Compound & Symmetry & Case & Theory & Result & observed \\
\hline
ScAuO2 & P63/mmc & - & DD-r2SCANH & calculated minimum direct energy gap 3.385 eV & - \\
BaCaBiBr & R-3m & - & HSE06 & calculated minimum direct energy gap 2.452 eV & - \\
Sn2ZrSe6 & R-3 & -3.6% equibiaxial strain in (0001), other strain components zero & HSE06+D3(BJ) & calculated minimum direct energy gap 1.233 eV; total energy per atom referenced to zero strain 29.82 meV per atom; average in-plane stress (tensile positive) -5.792 GPa & - \\
In2Al3N5 & R3m & at 10 GPa & HSE06 & calculated minimum direct energy gap 2.238 eV & - \\
Ga7NAs6 & R3m & - & PBE0 & calculated minimum direct energy gap 0.190 eV & - \\
ordered Mg0.5Cd0.5Te & P-4m2 & +3% equibiaxial strain in (001), other strain components zero & PBEsol0 & calculated minimum direct energy gap 2.539 eV & - \\
NaCdP & F-43m & keeping the NaCdAs lattice & HSEsol & calculated minimum direct energy gap 0.548 eV & - \\
CdZn3GeO6 & R3m & keeping the CdZn3SnO6 lattice & HSE06 & calculated minimum direct energy gap 1.306 eV & - \\
InSb2O4Br & P4/mmm & - & GW (G0W0 from PBE) & calculated minimum direct energy gap 2.550 eV; median optical transition energy 6.550 eV & - \\
In2AlBAs4 & Amm2 & - & HISS & calculated minimum direct energy gap 0.500 eV & - \\
SnPbSi2O8 & C2/m & - & HSE06 & calculated minimum direct energy gap 2.759 eV & - \\
BaZrN2 & P4/nmm & - & DSH & calculated minimum direct energy gap 2.359 eV & smallest direct gap 1.99 eV (298 K, diffuse reflectance) \\
MgMoN2 & P63/mmc & -0.8% uniaxial strain along [11-20] & EV93 & calculated minimum direct energy gap 1.647 eV & - \\
Be3Hg2ZnTe6 & P3m1 & - & LDA & calculated minimum direct energy gap 0.147 eV & - \\
scheelite-type zirconium germanate & - & ε_biax = +1.5% in the (001) plane & r2SCAN & calculated minimum direct energy gap 4.464 eV & - \\
In3AlP2As2 & P3m1 & ε = -4.5% along [1-100], all other strain components zero & HSE06 & calculated minimum direct energy gap 1.081 eV; total energy per atom referenced to zero strain 19.54 meV per atom; uniaxial stress (tension positive) -5.526 GPa & - \\